Calculated properties

Task: estimate the PET-MAD-S 1.6 (machine-learned potential) result for SnSi5C3Ge3 (P3m1) (uniaxial [0001] strain of -1%).
Answer: atomic volume 16.2 A^3/atom

Q: What does PBE+D3(BJ) give for Ag2ZnPbS4 (I-42m) ((100) in-plane biaxial strain of +2.4%)?
A: The atomic volume is 23.5 A^3/atom.

Task: estimate the DFT-PBEsol result for soda niter (sodium nitrate) ((0001) in-plane biaxial strain of +0.75%) (remark: without LO-TO splitting).
Answer: highest phonon wavenumber at q = 0 (without LO–TO splitting) 1411 cm⁻¹
Measurements on NaNO3 (R-3c) find a highest zone-centre phonon of 1384 cm⁻¹ (powder, film, micro-Raman).

Q: What does DFT-PBE give for SnSi7 (Pm) ((001) in-plane biaxial strain of -1.5%)?
A: The atomic volume is 21.7 A^3/atom.

Q: What does vdW-DF-C09 give for BiNb2AsS4 (P-3m1)?
A: The electronic DOS in a window of about ±0.2 eV centered on the Fermi energy is 0.280 states/eV per atom.

Q: What does DFT-PBE give for tetragonal PbTiO3 (P4mm) (+1.5% uniaxial strain along [110], other dimensions held) (remark: without LO-TO splitting)?
A: The highest phonon wavenumber at q = 0 (without LO–TO splitting) is 755 cm⁻¹.
Measurements on unstrained PbTiO3 (tetragonal perovskite, P4mm) find a highest zone-centre phonon of 626.8 cm⁻¹ (ceramic, 300 K, unpolarised Raman).

Q: What does DFT (r2SCAN) give for Ni3Cu3Sn2 (Pmm2) ((100) in-plane biaxial strain of +1%)?
A: The theoretical electronic band gap is 0.00 eV.

Q: What does DFT-PBE give for SiGe9 (Cm)?
A: The atomic volume is 23.6 A^3/atom.

Q: What does DFT (r2SCAN) give for rock-salt strontium oxide (remark: without LO-TO splitting)?
A: The highest phonon wavenumber at q = 0 (without LO–TO splitting) is 217 cm⁻¹.
Experimentally, it has a highest zone-centre phonon of 224 cm⁻¹.

Task: estimate the PBE+D4 result for Zn2GaAl3O8 (Cm) ((010) in-plane biaxial strain of -3%).
Answer: electron effective mass 0.33 m₀

Task: estimate the rev-vdW-DF2 result for InGa2N3 (R3) ((0001) in-plane biaxial strain of -1.2%).
Answer: theoretical direct band gap 0.632 eV

Task: estimate the MACE-MPA-0 (machine-learned potential) result for MnFePtCo5 (Pmmm) (uniaxial [010] strain of +2%).
Answer: atomic volume 12.2 A^3/atom